First-principles data

- cubic TaAg$_3$ [Pm$\bar{3}$m], -3% strain applied along the [111] axis: AM05 volume per atom 17 Å³ per atom
- 4H hexagonal Ag: revPBE volume per atom 18 Å³ per atom [expt.: volume = 18.04 Å³/atom (diffraction)]
- cubic NbCoPb [F$\bar{4}$3m], (110) in-plane biaxial strain of +3%: DFT-PBEsol volume per atom 18 Å³ per atom
- AlNbC2 [P63mc]: optB88-vdW volume per atom 13 Å³ per atom
- tetragonal ordered Ba$_{0.5}$Sr$_{0.5}$ZrO$_3$ [P4/mmm]: DFT-PBEsol volume per atom 14 Å³ per atom
- trigonal SnGe$_9$Si$_2$ [P3m1], (0001) in-plane biaxial strain of -1.2%: DFT-PBEsol volume per atom 23 Å³ per atom
- Bi2TiAlO6 [Amm2]: AM05 volume per atom 12 Å³ per atom
- rhombohedral YAlO$_3$ [R$\bar{3}$c]: AM05 volume per atom 10 Å³ per atom [expt.: YAlO3 (P63/mmc): volume = 12.34 Å³/atom (diffraction)]
- PbCdSeTe [R3m], at 2 GPa: PET-OMAD-S (machine-learned potential) volume per atom 27 Å³ per atom
- orthorhombic ordered Mg$_{0.5}$Hg$_{0.5}$Se$_{0.5}$Te$_{0.5}$ [Pmm2]: MS2 volume per atom 31 Å³ per atom
- 6H-SiC, (0001) in-plane biaxial strain of +0.8%: Vashishta (force field) volume per atom 10 Å³ per atom [expt.: unstrained SiC (6-layer polytype, P63mc): volume = 10.36 Å³/atom (diffraction)]
- rhombohedral Bi [R$\bar{3}$m]: PET-MAD-S 1.6 (machine-learned potential) volume per atom 37 Å³ per atom [expt.: volume = 35.39 Å³/atom (diffraction)]
- cubic Nd$_3$Co$_3$Bi$_4$ [I$\bar{4}$3d]: DFT-PBE volume per atom 24 Å³ per atom
- Cu [I4/mmm]: SevenNet-l3i5 (machine-learned potential) volume per atom 12 Å³ per atom [expt.: Cu (Fm-3m): volume = 11.83 Å³/atom (diffraction)]
- trigonal InGa$_5$As$_6$ [P3m1]: PBE+D3(BJ) volume per atom 24 Å³ per atom
- monoclinic Y$_2$AuNiO$_6$ [P2$_1$/c]: PBE+U volume per atom 12 Å³ per atom